First-principles data

Formula	Space group	System	Theory	Remark	Result	lab value
Na₆Mn₂O₅	#136	-	r2SCAN	-	maximum spin magnetic moment on a single atom 3.730 Bohr magnetons	-
Bi₂FeAlO₆	#146	+2% biaxial strain in the (0001) plane	r2SCAN	not the ground state	maximum spin magnetic moment on a single atom 4.098 Bohr magnetons; mean in-plane stress (negative in compression) 6.654 GPa	-
VCo₃N	#221	-	PBE	-	maximum spin magnetic moment on a single atom 1.349 Bohr magnetons	-
Cr₂O₃	#167	-	PBE	not the ground state	maximum spin magnetic moment on a single atom 2.687 Bohr magnetons	ordered moment 2.48 μB (for Cr, spherical neutron polarimetry)
MnTiO3	R3c	at 4 GPa	BLYP	-	maximum spin magnetic moment on a single atom 4.232 Bohr magnetons	MnTiO3 (R3c) at ambient pressure: ordered moment 3.9 μB (for Mn, at 2 K, by neutron diffraction)
Ni2Cu3	R-3m	+3% uniaxial strain along [0001]	AM05	doubtful	maximum spin magnetic moment on a single atom 0.000 Bohr magnetons	-
Sr₂AuCrO₄	#123	-	r2SCAN	not the ground state	maximum spin magnetic moment on a single atom 3.533 Bohr magnetons	-
cubic CsMnF₃	-	-	LDA+U	-	maximum spin magnetic moment on a single atom 4.661 Bohr magnetons	ordered moment 4.77 μB (for Mn, 10 K, neutron powder diffraction)
RuBiO3	R-3	-	HSE06	-	maximum spin magnetic moment on a single atom 0.681 Bohr magnetons	-
Eu2GaAl3	R-3m	-0.75% biaxial strain in the (0001) plane	PBE	-	maximum spin magnetic moment on a single atom 6.709 Bohr magnetons	-
AgCoNbO4	P4322	-	r2SCAN	-	maximum spin magnetic moment on a single atom 2.650 Bohr magnetons	-
MgFe₂O₄	#141	-	PBE	-	maximum spin magnetic moment on a single atom 3.816 Bohr magnetons	MgFe2O4 (spinel, Fd-3m): ordered moment 2.48 μB (for Fe, Fe3+ on octahedral B site, 14 mol% Mg on A sites, neutron diffraction)
MnBiS2Cl	C2/m	+3% biaxial strain in the (001) plane, other dimensions held	BLYP+U	-	maximum spin magnetic moment on a single atom 4.609 Bohr magnetons	-
BaPbFeBiO₆	#216	spins ferromagnetic	r2SCAN	-	maximum spin magnetic moment on a single atom 2.863 Bohr magnetons	-
Ba₂Mn₂O₅	#46	-	r2SCAN	-	maximum spin magnetic moment on a single atom 3.930 Bohr magnetons	-
V₃Pb₂O₉	#9	-	PBE+U	-	maximum spin magnetic moment on a single atom 1.030 Bohr magnetons	-
GdTl₉S₆	#87	-	PBE+U	-	maximum spin magnetic moment on a single atom 6.860 Bohr magnetons	-
NaCoIrO₄	#91	-	r2SCAN	-	maximum spin magnetic moment on a single atom 2.680 Bohr magnetons	-
Cu2CoSnS4	Fmm2	-	LDA	-	maximum spin magnetic moment on a single atom 1.706 Bohr magnetons	-
VOCl	-	freestanding sheet	HSE06	-	maximum spin magnetic moment on a single atom 1.854 Bohr magnetons	-
NaLa₂VO₆	#12	-	PBE+U	-	maximum spin magnetic moment on a single atom 0.000 Bohr magnetons	-
Ca4In2Mn2O11	P4/mmm	-	HSEsol	not the ground state	maximum spin magnetic moment on a single atom 2.480 Bohr magnetons	-
Bi₂Fe₂Ga₂O₉	#55	-	r2SCAN	-	maximum spin magnetic moment on a single atom 4.140 Bohr magnetons	-
TlFeO₃	#167	spins alternating (0001) planes	PBE	-	maximum spin magnetic moment on a single atom 3.767 Bohr magnetons	-
La₂CoHfO₆	#123	-	vdW-DF	doubtful	maximum spin magnetic moment on a single atom 0.837 Bohr magnetons	-
GdFeAl	#38	-	PBE+U	-	maximum spin magnetic moment on a single atom 7.100 Bohr magnetons	-
LiCrF4	I41/amd	-	PBE	-	maximum spin magnetic moment on a single atom 2.427 Bohr magnetons	-
Li₂CaMn₃O₈	#166	-	RPBE	-	maximum spin magnetic moment on a single atom 2.777 Bohr magnetons	-
MnNbS₄	#38	+2.4% biaxial strain in the (100) plane	rev-vdW-DF2	-	maximum spin magnetic moment on a single atom 2.563 Bohr magnetons; mean in-plane stress (negative in compression) 3.835 GPa	-
double perovskite La₂CrFeO₆	#148	+3% uniaxial strain along [1-100], other dimensions held	PBEsol	-	maximum spin magnetic moment on a single atom 3.777 Bohr magnetons; elastic strain energy 8.677 meV/atom; longitudinal stress in uniaxial tension (+) or compression (−) 8.351 GPa	-
CsInVO₄	#44	-	PBE+U	-	maximum spin magnetic moment on a single atom 0.940 Bohr magnetons	-
LiNiOF	#129	-	PBE+U	-	maximum spin magnetic moment on a single atom 1.800 Bohr magnetons	-